First-principles data

SevenNet-l3i5 (machine-learned potential) run on PbCd3Se2Te2 [Pm], -2.4% biaxial strain in the (010) plane finished: V/N = 34.8 A^3/atom
DFT-PBE run on InAl2P3 [P3m1], -2.4% biaxial strain in the (0001) plane finished: reciprocal of the direction-averaged inverse hole effective mass = 0.317 mₑ, strain energy = 13.57 meV per atom, mean in-plane stress σ∥ (positive = tensile) = -4.099 GPa
PET-OMat-S (machine-learned potential) run on La2Si2O7 [P21/m] finished: V/N = 15.1 A^3/atom [experiment: La2Si2O7 (P-1): volume 13.17 Å³/atom (diffraction)]
DFT-r2SCAN run on SiGeN2O [P2_1, monoclinic] (remark: doubtful) finished: reciprocal of the direction-averaged inverse hole effective mass = 2.075 mₑ
DFT-r2SCAN run on Sn2STe [P4/mmm] finished: lowest zone-center optical phonon frequency (negative if imaginary) = -126.7 1/cm
PET-MAD-S 1.6 (machine-learned potential) run on Ni2GeSi [Pmn21], -1.5% biaxial strain in the (001) plane finished: V/N = 12.4 A^3/atom
MACE-MPA-0 (machine-learned potential) run on V2MnFe [P4/mmm, tetragonal] finished: V/N = 11.8 A^3/atom
PET-MAD-S 1.6 (machine-learned potential) run on InB2P3 [P3m1, trigonal] finished: C11 = 212.2 GPa, C12 = 64.74 GPa, C13 = 11.21 GPa, C33 = 51.64 GPa, C44 = -19.50 GPa
PBE+D3(BJ) run on MgO [Fm-3m], -1.5% uniaxial strain along [110] finished: reciprocal of the direction-averaged inverse hole effective mass = 0.865 mₑ, strain energy = 2.302 meV per atom, uniaxial tensile stress (negative in compression) = -4.954 GPa
SevenNet-l3i5 (machine-learned potential) run on Cu2CdZrSe4 [I-42m] finished: lowest zone-center optical phonon frequency (negative if imaginary) = 33.91 1/cm
DFT-PBEsol run on HfTiGe2 [P21/m] finished: D_calc = 9.182 g cm⁻³, average nearest-neighbour interatomic distance = 2.612 angstrom, length of lattice vector a = 5.207 angstrom, lattice constant b = 3.803 angstrom, c lattice constant = 6.787 angstrom, ∠(a, c) of the conventional cell = 90.47 deg
DFT-PBE run on CsSnClI2 [Pmmm, orthorhombic], -1.5% strain along the [010] axis, no transverse cell relaxation finished: reciprocal of the direction-averaged inverse hole effective mass = 0.368 mₑ
DFT-PBEsol run on MgAgAs-type ErNiSb, biaxially strained by -0.75% in the (001) plane finished: D_calc = 9.534 g cm⁻³, average nearest-neighbour interatomic distance = 2.699 angstrom, minimum first-shell coordination distance d_min of Sb = 2.699 angstrom, longest Sb bond length in the first coordination shell = 2.699 angstrom, out-of-plane strain ε⊥ for the (001) orientation = 0.377 %
HSE06@PBE run on AgTlI2 [P4/mmm, tetragonal] finished: calculated Eg (direct) = 2.196 eV
LAK run on MgZnO2 [P3m1], -2% biaxial strain in the (0001) plane finished: V/N = 11.8 A^3/atom
revTPSS run on ordered Ge0.5Si0.5O2 [I-4, tetragonal] (remark: doubtful) finished: reciprocal of the direction-averaged inverse hole effective mass = 5.843 mₑ
PET-MAD-S 1.6 (machine-learned potential) run on RuNiCu [I4mm, tetragonal], +0.5% uniaxial strain parallel to [100] finished: V/N = 11.9 A^3/atom
PBE+U run on SrMn3Pt4O12 [Im-3, cubic] finished: largest local magnetic moment (spin contribution) = 4.410 Bohr magnetons
DFT-PBEsol run on HfSnO4 [R-3m, rhombohedral], external pressure of 2.5 GPa finished: lowest zone-center optical phonon frequency (negative if imaginary) = 114.1 1/cm, average high-frequency dielectric constant = 5.384, orientationally averaged refractive index in the long-wavelength limit = 2.320, optical birefringence (extraordinary minus ordinary) = -0.052
PET-OMAD-S+D3(BJ) (machine-learned potential) run on Ga4NPAs2 [Fmm2, orthorhombic] finished: V/N = 18.2 A^3/atom
DFT-PBE run on Nb3Mo [Fm-3m, cubic] finished: bulk modulus K = 193 GPa [experiment: Nb0.75Mo0.25 (alloy, Im-3m): bulk modulus 188.8 GPa (298 K, ultrasonic pulse superposition)]
DFT-PBEsol run on AlWCP [P3m1, trigonal] finished: D_calc = 7.027 g cm⁻³, average nearest-neighbour interatomic distance = 2.103 angstrom, length of lattice vector a = 3.584 angstrom, c lattice constant = 5.393 angstrom, ⟨d⟩ from the P site to its 4 NNs = 2.334 angstrom
PBE+U run on NaLi2Mn6O12 [P-3] finished: net spin moment = 1.00 μB per atom
vdW-DF-cx run on α-Sr2VO4, biaxially strained by -1.5% in the (110) plane finished: net spin moment = 0.11 μB per atom